Calculated properties

rVV10 gives cubic Ni3Sb (space group Pm-3m, #221) an average volume per atom of 13.3 A^3/atom. Experimentally, Ni3Sb (Pmmn) has a volume of 13.02 Å³/atom (diffraction). MS1 predicts that LaAlSi (space group P-6m2) has an average volume per atom of 22.9 A^3/atom. r2SCAN gives HfTi2Zn (space group P4/mmm) an average volume per atom of 17.7 A^3/atom. r2SCAN gives GeSi5N8 (space group F-43m) (at 4 GPa) an average volume per atom of 8.4 A^3/atom.